First-principles data

Calculations on a freestanding sheet of carbon (C) (uniaxial strain of +1% in the sheet plane, transverse to the shortest primitive vector) with DFT-LDA yield a work function of 4.52 eV.

With WC, we obtain for tetragonal La2TiBiO6 [No. 123] an electronic density of states near the Fermi level (within about 0.2 eV) of 0.517 states/eV per atom.

With GFN1-xTB (tight binding), we obtain for a sheet of Mo2SeS3 (+1.6% biaxial strain in its plane) a theoretical minimum direct energy gap of 1.222 eV.

Calculations on monoclinic TiSeO4 [No. 10] (under 7.5 GPa pressure) with PET-OMat-S (machine-learned potential) yield a mean atomic volume of 10.9 Å³ per atom.

With DFT (PBEsol), we obtain for rhombohedral ZnMnO3 [No. 148] an E_form of -1.68 eV atom⁻¹.

Calculations on monoclinic Ti3CN2 [No. 11] with GFN1-xTB (tight binding) yield a mean atomic volume of 9.4 Å³ per atom.

With PBE0@PBE, we obtain for monoclinic SnGe7S2Se6 [No. 6] (-0.8% (001) biaxial strain) a theoretical minimum direct energy gap of 1.828 eV.

With DFT (PBE), we obtain for monoclinic GeSi3C6 [No. 8] (-1% (001) biaxial strain) a mean atomic volume of 9.7 Å³ per atom.

Calculations on AuAgIn3 [C2] with DFT (PBE) yield an E_form of -0.04 eV atom⁻¹.

Calculations on trigonal HfTaAlC [No. 164] (ε_[0001] = -2.4%, uniaxial) with DFT (PBE) yield an average Poisson strain of 0.605 %.

With DFT (PBE), we obtain for Sr2PtO2S2 [Imm2] (-1% uniaxial strain along [001]) a mean atomic volume of 19.1 Å³ per atom.

Calculations on monoclinic Sn2Si4CGe5 [No. 8] (under 4 GPa pressure) with DFT (PBEsol) yield an electronic density of states near the Fermi level (within about 0.4 eV) of 0.128 states/eV per atom.

Calculations on Ti4Mo2CN [P-3m1] with rSCAN yield an electronic density of states near the Fermi level (within about 0.2 eV) of 0.834 states/eV per atom.

With r²SCAN+rVV10, we obtain for monoclinic WMoO4 [No. 8] (under 2 GPa pressure) (remark: doubtful) a CBM effective mass of 0.64 m₀.

With DFT-LDA, we obtain for β-tungsten diphosphide a mean atomic volume of 14.3 Å³ per atom. Experiment gives it a volume of 14.64 Å³/atom (diffraction).

With r2SCAN meta-GGA, we obtain for monoclinic Ti4Pt3PdSi8 [No. 6] an E_form of -0.49 eV atom⁻¹.